Computed values

crystal; symmetry; case; method; remark; result; measured
C40 VSi2; P6422; -; MACE-MPA-0 (machine-learned potential); -; mean atomic volume 13 Å³ per atom; volume 12.82 Å³/atom (diffraction)
molybdic anhydride (MoO3); Pna2_1; +2.25% shear strain between [001] and [010]; PBE; -; theoretical E_g 1.6 eV; unstrained MoO3 (Pnma): band gap 2.9 eV (crystalline)
ordered W0.5Mo0.5S2; P-6m2; -; GW (G0W0@PBE); -; theoretical E_g 1.1 eV; W0.5Mo0.5S2 (alloy, P63/mmc): band gap 1.4 eV (photoluminescence at ambient conditions)
Heusler MnCo2Si; Fm-3m; -; AM05; -; theoretical E_g 0.0 eV; band gap 0 eV (full-Heusler, metallic, no gap)
Cd2V3O8; C2/m; -; PBE+U; -; largest atomic spin magnetic moment 1.040 μB; -
ordered Sc0.5Al0.5N; P3m1; on the lattice of InAlN2; HSE03; -; theoretical E_g 4.1 eV; -
PbSi9; I-4; +5.4% shear strain between [110] and [001]; WC; doubtful: the gap is so narrow that the bands may be crossed or inverted; theoretical E_g 0.0 eV; -
BaAl2SnO6; R32; at 1.5 GPa; PBEsol; doubtful: the gap is so narrow that the bands may be inverted; average electron effective mass 0.17 m_0; -
cubic potassium hexachlorotellurate(IV); Fm-3m; at 4 GPa; LDA; -; mean atomic volume 23 Å³ per atom; K2TeCl6 (Fm-3m) at ambient pressure: volume 28.96 Å³/atom (diffraction)
Ga4Al2N3P3; P3m1; at 3 GPa; LDA; -; mean atomic volume 15 Å³ per atom; -
SnPb2S3; Immm; +4.5% biaxial strain in the (001) plane, other dimensions held; PET-MAD-S 1.6 (machine-learned potential); -; lowest optical phonon frequency at Γ (imaginary shown as negative) -141.4 cm^-1; -
Ag2HgSnSe4; I-42m; -; vdW-DF-C09; -; theoretical E_g 0.0 eV; -